{"formula": "MgFe2O4 (magnesium ferrite)", "sg": "Cmcm, orthorhombic", "xc": "WC", "net moment [μB per atom]": 0.0, "expt.": "MgFe2O4 (spinel, Fd-3m): saturation moment per atom = 0.157 μB (0 K)"}
{"formula": "ScCd2AsO6", "sg": "P4/mmm, tetragonal", "xc": "PW91", "remark": "doubtful: it includes the strain energy of another functional's geometry", "energy of formation [eV per atom]": -1.4}
{"formula": "Ta2O5 (tantala)", "sg": "Cmmm, orthorhombic", "case": "(010) plane strained biaxially by -1.5%", "xc": "PBEsol", "remark": "doubtful", "mean electron mass [electron masses]": 0.38}
{"formula": "Pb6GaBi", "sg": "R-3m", "xc": "rev-vdW-DF2", "density of states within about 0.2 eV of the Fermi level [states/eV per atom]": 0.627}
{"formula": "ordered K1.5Li1.5Bi", "sg": "P-6m2, hexagonal", "xc": "PBE+D3(BJ)", "computed smallest direct gap [eV]": 0.307}
{"formula": "ferroelectric LiNbO3", "sg": "R3c", "case": "-1.5% biaxial strain in the (11-20) plane", "xc": "PBEsol", "lattice constant a [Å]": 5.088, "lattice constant c [Å]": 13.61, "density [g/cm³]": 4.769, "mean distance to the nearest neighbour [Å]": 1.908, "shortest distance from Nb to its first shell of neighbours [Å]": 1.875, "longest distance from Nb to its first shell of neighbours [Å]": 2.114, "expt.": "unstrained LiNbO3 (R3c): density = 4700 kg/m³ (single crystal, trigonal 3m); unstrained LiNbO3 (hexagonal, R3c): a = 5.147, c = 13.862 Å"}
{"formula": "vanadium tin sulfide VSn3S8", "sg": "P2/m, monoclinic", "xc": "PBEsol", "density of states within about 0.4 eV of the Fermi level [states/eV per atom]": 0.332, "spin polarisation near the Fermi level [%]": 45.27, "largest spin moment on one atom [μB]": 0.712}
{"formula": "cubic sodium magnesium fluoride", "xc": "PBE+D3(BJ)", "volume [Å³ per atom]": 12, "expt.": "NaMgF3 (Pnma): volume = 11.25 Å³/atom (250 K, diffraction)"}